Ni5PdSb2 (I-4m2, tetragonal) by DFT (r2SCAN) => net magnetic moment μ 0.00 μ_B/atom
PoS2 (R-3m, rhombohedral) by HSE06, on the structure from r²SCAN+D4 => ε_∞ (HSE06) 11.24
LiSr4B3P6(211) surface (Im-3m, cubic) by DFT (r2SCAN) (remark: may be polar) => specific surface energy 0.77 J/m2
Ga4SnO7 (Pmn2_1, orthorhombic) by hybrid DFT (HSE06) => theoretical smallest valence-to-conduction band separation at the same k-point 4.21 eV, density ρ 4.72 g/cm3, E_compound − E_competing phases 70 meV per atom
LiLuTiO4 (Pnma, orthorhombic) by an independent-particle absorption spectrum (r²SCAN, shifted to HSE06's gap) => photon energy at α = 1 × 10⁴ cm⁻¹ 4.10 eV, long-wavelength birefringence in the independent-particle approximation 0.116, polarization-dependent absorption edge shift 0.13 eV, static refractive index in the independent-particle approximation 2.10, high-frequency dielectric constant ε_∞ in the independent-particle approximation 4.41, abs. coeff. (589 nm) 0.00 per μm
Li5TaO5 (C2/m, monoclinic), temperature: 300, grain: 20 by hybrid DFT (HSE06) => lattice thermal conductivity along the c axis at 300 K (BTE, HSE06) 3.38 W m⁻¹ K⁻¹
Ni(NO3)2 (P2_1/c, monoclinic), temperature: 300 by hybrid DFT (HSE06) (remark: without scattering by spins) => phonon thermal conductivity in the direction of highest conductivity at 300 K from HSE06 Boltzmann transport calculations 2.87 W m⁻¹ K⁻¹, isotopically pure mean κ_L at 300 K (HSE06, BTE) 2.18 W m⁻¹ K⁻¹, lattice thermal conductivity κ_a at 300 K (Boltzmann transport, HSE06 hybrid functional) 2.62 W m⁻¹ K⁻¹, lattice contribution to the thermal conductivity along b at 300 K (Boltzmann transport, HSE06 hybrid functional) 1.33 W m⁻¹ K⁻¹, lattice thermal conductivity along the c axis at 300 K (BTE, HSE06) 2.60 W m⁻¹ K⁻¹
CuPd3O4 (Pmna), (021) surface by r²SCAN+rVV10 (remark: may be polar) => specific surface energy 1.74 J/m2
orthorhombic Ga2Se3 by an independent-particle absorption spectrum (r²SCAN, shifted to HSE06's gap) => theoretical absorption onset relative to the band gap 0.45 eV, birefringence at 589 nm 0.119, RI at 589 nm 2.95 [experiment: Ga2Se3 (F-43m): refractive index = 2.7 (Wemple-DiDomenico fit to the index from reflectance below the gap)]
Co7Ni8Ga (Cmmm, orthorhombic) by DFT (r2SCAN) => cell volume per atom 10.8 A^3/atom
KTl15Bi4 (P4/mmm, tetragonal) by r²SCAN+rVV10 => formation energy from the elements -0.06 eV per atom
orthorhombic Sb2Se3 (Pnma) by r²SCAN+rVV10 => formation energy from the elements -0.29 eV per atom [experiment: formation enthalpy = -127.6 kJ/mol, or -0.2645 eV/atom (orthorhombic, 298 K)]